DFT results

DFT-LDA run on SnGeSeTe (R3m, No. 160) (remark: doubtful: the gap is so narrow that the bands may be inverted) finished: hole conductivity effective mass (directional harmonic mean) = 0.134 m0
SevenNet-l3i5 (machine-learned potential) run on MgCd2Zn3O6 (Cm, No. 8) finished: volume = 13.8 A^3/atom
PBE+D3(BJ) run on InSbTe3 (R3m, No. 160), isolated sheet, 3 ML (remark: doubtful) finished: D(E) averaged from about 0.2 eV below to about 0.2 eV above E_F = 0.154 states/eV per atom
GGA-PBEsol run on PdSeS (P21/c) finished: formation energy from the elements = -0.29 eV/atom
HSE06@PBE run on BaPbHf2O6 (I-42m, No. 121) finished: computed band gap = 4.63 eV
RPBE+D3 run on InGa2Al3As6 (Pm), Pb substituting for Ga (site 1 of 2), 1 in 4 (remark: doubtful) finished: total spin moment per cell = 0.002 μ_B, largest single-site spin moment (m_max) = 0.000 μ_B
GGA-PBEsol run on InAl2N3 (P3m1, No. 156), neutral In-site vacancy (V_In) (site 1 of 2), calculated in a cell of 36 atoms (remark: doubtful: the moment doesn't fit the electron count, so bands are partly filled on this k-mesh) finished: total spin moment per cell = 2.356 μ_B, largest single-site spin moment (m_max) = 0.542 μ_B
PET-MAD-S 1.6 (machine-learned potential) run on HfZrW3Ti3Si8 (Pmm2) (remark: doubtful: it relaxed to a cell whose proportions differ from the given one's by over 8%) finished: formation energy from the elements = -0.29 eV/atom
GGA-PBEsol run on Ti2N2O(0 1 0) surface (Cmc2_1, No. 36), 6.0 Å slab finished: electron affinity (EA) = 2.66 eV
rev-vdW-DF2 run on Bi2Te3 (R-3m, No. 166), isolated sheet, 3 ML finished: electron affinity (EA) = 4.74 eV; vs observed: Bi2Te3 (R-3m): electron affinity = 5.2 eV
GGA-PBEsol run on ThCr2Si2-type ScCo2Si2(1 0 0) surface, 3.7 Å slab finished: D(E) averaged from about 0.2 eV below to about 0.2 eV above E_F = 0.906 states/eV per atom
SevenNet-l3i5+D3(BJ) (machine-learned potential) run on rhombohedral Bi2Se3 (R-3m, No. 166), isolated sheet, 3 ML finished: cleaving energy = 0.39 J/m2
MACE-MPA-0+D3(BJ) (machine-learned potential) run on Se5S4 (P1, No. 1) (remark: doubtful: it relaxed to a cell whose proportions differ from the given one's by over 8%) finished: volume = 27.6 A^3/atom
PBE+D3(BJ) run on HfSSe (P3m1, No. 156), isolated sheet, 2 ML finished: VBM depth below vacuum = 5.72 eV
RPBE run on Hf2ZrTi2N5 (C2/m, No. 12), neutral N-site vacancy (V_N) (next to 2 Hf, 2 Ti and 2 Zr), 30-atom host supercell, chemical potentials taken from the elemental phases (remark: doubtful: it includes the strain energy of another functional's geometry) finished: E_f = 3.05 eV
r2SCAN meta-GGA run on tetragonal HfO2(1 0 0) surface, 10.8 Å slab (remark: doubtful: the cells may differ in a second way, such as a distortion that only some of them made, so their differences needn't come from the stated change) finished: VBM depth below vacuum = 6.05 eV
HSE06@PBE run on In2GaSe3 (P1, No. 1) finished: computed smallest direct gap = 1.210 eV
r2SCAN meta-GGA run on SnSi2(1 0 0) surface (Imma, No. 74), 4.0-Å-thick slab passivated with hydrogen finished: electron affinity (EA) = 3.38 eV
PET-OMAD-S (machine-learned potential) run on NbSb2(0 1 0) surface (C2/m, No. 12), 5.4 Å slab finished: surface energy = 1.31 J/m2
SevenNet-l3i5 (machine-learned potential) run on In3AlO6 (R3, No. 146) finished: single-crystal elastic constant C44 = 66.83 GPa, largest normal-mode wavenumber at the simulation cell's Brillouin-zone center = 614.0 1/cm, VRH Poisson's ratio = 0.310, polycrystalline longitudinal sound velocity = 6.325 km/s, transverse sound velocity v_t of the polycrystalline aggregate = 3.322 km/s, θ_D from the mean sound velocity = 483.7 K
GGA-PBEsol run on MnCoS2 (P-3m1, No. 164) finished: D(E) averaged from about 0.4 eV below to about 0.4 eV above E_F = 0.639 states/eV per atom, electron spin polarization in an energy window around E_F = 6.10 %, largest single-site spin moment (m_max) = 2.462 μ_B
GGA-PBE run on L12 Pt3Mn (Pm-3m, No. 221) finished: lattice constant a = 3.928 Å, ρ_calc = 17.54 g/cm³, average nearest-neighbor distance = 2.777 Å, closest atom–atom distance = 2.777 Å; vs observed: a = 3.89 Å
DFT-LDA run on Li2Ga2SiGe (P-4m2, No. 115), neutral Ge-on-Ga antisite defect (Ge_Ga), calculated in a cell of 24 atoms finished: D(E) averaged from about 0.4 eV below to about 0.4 eV above E_F = 0.185 states/eV per atom
r2SCAN meta-GGA run on Ni3In2S2 shandite, Al on the In site (Al_In) (6-fold site), substituted fraction x = 1/8 finished: D(E) averaged from about 0.4 eV below to about 0.4 eV above E_F = 0.417 states/eV per atom